Computed values

AlBN2 [P-6m2, no. 187], under 4 GPa pressure by HSE06@PBE => computed lowest direct bandgap 3.553 eV
B19 PtTi by DFT (r2SCAN) (remark: doubtful: it includes the strain energy of another functional's geometry) => energy relative to the CsCl-type phase -159.4 meV/atom
Mo3InTe3 [P63/m] by DFT-PBE => a-axis length 9.637 angstrom, unit-cell edge length c 4.604 angstrom, mass density 7.044 g/cm^3, average distance from each atom to its closest neighbor 2.869 angstrom, minimum distance from Mo to its nearest neighbors 2.653 angstrom, largest Mo–ligand distance in the first coordination shell 2.888 angstrom; vs measured: a = 9.381 Å
ordered Ga0.125Al0.875P [R3m, no. 160], +1% isotropic strain within the (11-20) plane by PET-MAD-S 1.6+D3(BJ) (machine-learned potential) => strain energy 2.247 meV/atom, mean in-plane stress (negative in compression) 1.740 GPa
ε1-Cu3Ge, shear strain of +3.6% between the [001] and [100] directions by DFT-PBE => computed bandgap energy 0.0 eV
Cu by DFT-PBEsol => bulk modulus K 166 GPa; vs measured: bulk modulus 142 GPa (isothermal)
HfVSSe3 [P3m1, no. 156], ferromagnetic (10-10) sheets with alternating magnetization by vdW-DF-cx (remark: doubtful: it includes the strain energy of another functional's geometry) => energy relative to the ferromagnetically initialized configuration 96.73 meV per V atom
RuVBa2O6 [P4/mmm, no. 123], shear strain of +1.2% between the [100] and [001] directions by DFT (LDA) => computed bandgap energy 0.0 eV
SnZrSrCaO6 [F-43m, no. 216] by SevenNet-0 (machine-learned potential) => E_form -2.7 eV per atom
delafossite CuInO2 [R-3m], +1.5% biaxial strain in the (0001) plane by PET-OMAD-S (machine-learned potential) => softest optical mode frequency at q = 0 (negative if unstable) 116.8 1/cm
Sc2InGa2N5 [R-3m] by PET-MAD-S 1.6 (machine-learned potential) => VRH shear modulus G 110.2 GPa, VRH Young's modulus 283.1 GPa, elastic tensor component C11 404.8 GPa, elastic tensor component C12 152.9 GPa, elastic tensor component C13 100.4 GPa, elastic tensor component C33 447.1 GPa
high quartz (SiO2), uniaxial [11-20] strain of +2% by PET-OMAD-S (machine-learned potential) => strain energy 2.054 meV/atom, stress along the uniaxial loading direction (positive for tension) 2.392 GPa
ordered In0.2Al0.8 [R-3m, no. 166] by PET-OMat-S (machine-learned potential) => VRH shear modulus G 13.62 GPa, VRH Young's modulus 37.85 GPa, elastic tensor component C11 88.22 GPa, elastic tensor component C12 50.23 GPa, elastic tensor component C13 39.79 GPa, elastic tensor component C33 79.61 GPa
CoBe [Pm-3m, no. 221] by DFT-PBE => magnetization M 0.2 μB/atom
CrMoO6 [Amm2, no. 38], -1.5% isotropic strain within the (001) plane by DFT (r2SCAN) => electron effective mass m* 1.05 m₀
senarmontite (Sb2O3) by r2SCAN+D3(BJ) (remark: doubtful) => average distance from each atom to its closest neighbor 1.987 angstrom
ordered Mg0.5Zn0.5Se [Cmmm, no. 65] by DFT-PBE (remark: without LO-TO splitting) => ω_max(Γ) 297 1/cm
NbTaAl2O8 [Cm, no. 8], -0.75% isotropic strain within the (001) plane by DFT-PBE => volume per atom 12 Å³ per atom
CuF2, sheet, biaxial in-plane strain ε = +2.4% by DFT-PBE => VBM depth below vacuum 7.5 eV
Ni3Pt3Sb2 [P-4m2, no. 115] by r2SCAN+rVV10 => density of states N(E) averaged over approximately E_F ± 0.2 eV 0.866 states/eV per atom
Ni4GeSi3 [R3] by PET-OMat-S (machine-learned potential) => elastic tensor component C44 24.49 GPa
TaNbN2 [C2/m], at 6 GPa by DFT (r2SCAN) => largest Ta–ligand distance in the first coordination shell 2.236 angstrom, volume strain ε_V -1.814 %
HfAl2PbO6 [R32, no. 155] by DFT-PBE => direction-averaged hole mass m_h (harmonic mean) 1.367 m₀
Al2Mg3N4 [C2/c, no. 15], uniaxial [100] strain of -1.2% by DFT (r2SCAN) => volume per atom 11 Å³ per atom
CsCl-type HgMn by DFT-PBEsol (remark: not the ground state) => magnetization M 1.9 μB/atom
ZrHf2MoSi8 [C222] by PET-OMAD-S (machine-learned potential) (remark: without LO-TO splitting) => ω_max(Γ) 385 1/cm
TiTaMoSi6 [P2] by DFT (r2SCAN) => mean distance d_avg of the 10 nearest atoms from the Mo site 2.659 angstrom
CuPt-ordered GaSb0.5As0.5 [R3m, no. 160] by DFT-PBEsol => volume per atom 26 Å³ per atom
AgCuCo2 [P3m1, no. 156] by DFT-PBE => (ρλ)_ab 7.758 10⁻¹⁶ Ω m², product of resistivity and electron mean free path along the c direction 13.49 10⁻¹⁶ Ω m²
ordered Zn0.5Hg0.5Cl2 [P-4m2, no. 115], with the lattice vectors of CdHgCl4 by PBE+D3(BJ) => average distance from each atom to its closest neighbor 2.479 angstrom, mean distance d_avg of the 4 nearest atoms from the Zn site 2.401 angstrom
rock-salt HfN by DFT (r2SCAN) => volume per atom 12 Å³ per atom; vs measured: volume 11.53 Å³/atom (diffraction)
GaInPAs [R3m, no. 160], +1% biaxial strain parallel to (0001), zero out-of-plane strain by GFN1-xTB (tight binding) => softest optical mode frequency at q = 0 (negative if unstable) 37.98 1/cm